Calculated properties

crystal & space group & system & method & remark & calculated band gap [eV] & measured \\
\hline
monoclinic SnSiGe$_{2}$O$_{8}$ & P2/m, no. 10 & applied [001]–[010] shear of +1.12% & HSE06@PBE & - & 3.21 & - \\
tetragonal PbZnS$_{2}$ & P4mm, no. 99 & - & WC & - & 0.00 & - \\
hexagonal InBN$_{2}$ & P$\bar{6}$m2, no. 187 & - & TPSS & - & 0.00 & - \\
rutile SnO2 & P42/mnm & +1.5% uniaxial strain along [001] & HSE06@PBE & - & 2.62 & SnO2 (P42/mnm): band gap = 3.5 eV (n-type electrode) \\
rock-salt SrSe & Fm$\bar{3}$m, no. 225 & (001)-plane biaxial strain: +3% & GLLB-SC & - & 4.42 & unstrained SrSe (NaCl type, Fm-3m): band gap = 3.81 eV (single crystal, 2 K, indirect, X conduction band to Gamma valence band) \\
orthorhombic Pb$_{2}$O$_{3}$ & Cmcm, no. 63 & uniaxially strained by -2% along [100] & PBEsol & - & 1.03 & - \\
Ca3NSb & Pm-3m & - & PBE & - & 0.27 & - \\
Ti6CN5 & C2/m & - & WC & - & 0.00 & - \\
cubic Na & Im$\bar{3}$m, no. 229 & - & PBE+SOC & - & 0.00 & band gap = 0 eV (bcc, a metal, no gap) \\
orthorhombic ordered Ge$_{0.8}$Si$_{0.2}$ & Imma, no. 74 & (010)-plane biaxial strain: -2.25% & PBEsol & - & 0.00 & unstrained Ge0.8Si0.2 (alloy, Fd-3m): band gap = 0.86 eV (single crystal) \\
tetragonal SnTiPb$_{2}$O$_{6}$ & P4/mmm, no. 123 & under an applied pressure of 15 GPa & r2SCAN & - & 2.17 & - \\
rhombohedral ReAuAgCl$_{6}$ & R3, no. 146 & - & rev-vdW-DF2 & - & 0.32 & - \\
monoclinic CdBa$_{3}$F$_{8}$ & Pm, no. 6 & uniaxially strained by +1.2% along [100] & HSE06@PBE & - & 6.92 & - \\
orthorhombic RhNb & Pmma, no. 51 & uniaxially strained by +1% along [010] & PBE & - & 0.00 & unstrained RhNb (B19, Pmma): band gap = 0 eV (a metal, no gap) \\
rhombohedral ordered InSe$_{0.5}$S$_{0.5}$ & R3m, no. 160 & - & PBE+D3 & - & 0.46 & - \\
chalcopyrite GaAgSe$_{2}$ & I$\bar{4}$2d, no. 122 & - & HSEsol & - & 1.25 & band gap = 1.83 eV \\
WMo3Te8 & Pm & -1% uniaxial strain along [010] & r2SCAN+rVV10 & - & 0.00 & - \\
trigonal ZnCd$_{2}$Te$_{3}$ & P3m1, no. 156 & - & PBE0@PBE & doubtful: differences from other cells or methods may come from unequal k-meshes, smearings or other settings & 2.05 & - \\
hexagonal Ga$_{2}$Re & P6$_{3}$/mmc, no. 194 & - & r2SCAN & - & 0.00 & - \\
BiInSe2Te & - & sheet, -0.5% biaxial strain in its plane & PBE & doubtful: the k-points may have missed a band edge, or a crossing of bands & 0.93 & - \\
orthorhombic VCl$_{2}$I$_{2}$ & Cmmm, no. 65 & using the TaCl$_{2}$I$_{2}$ cell parameters & rev-vdW-DF2 & - & 0.20 & - \\
monoclinic Zn$_{4}$Pb$_{7}$BaS$_{12}$ & Pm, no. 6 & - & HSE06@PBE & - & 1.94 & - \\
dhcp Al & P63/mmc & started as P63/mmc & PBE+D3(BJ)-ATM & - & 0.00 & Al (phase not stated): band gap = 0 eV (a metal, no gap) \\
PtNiGe2 & Pmn21 & -2% uniaxial strain along [010] & PBEsol & - & 0.00 & - \\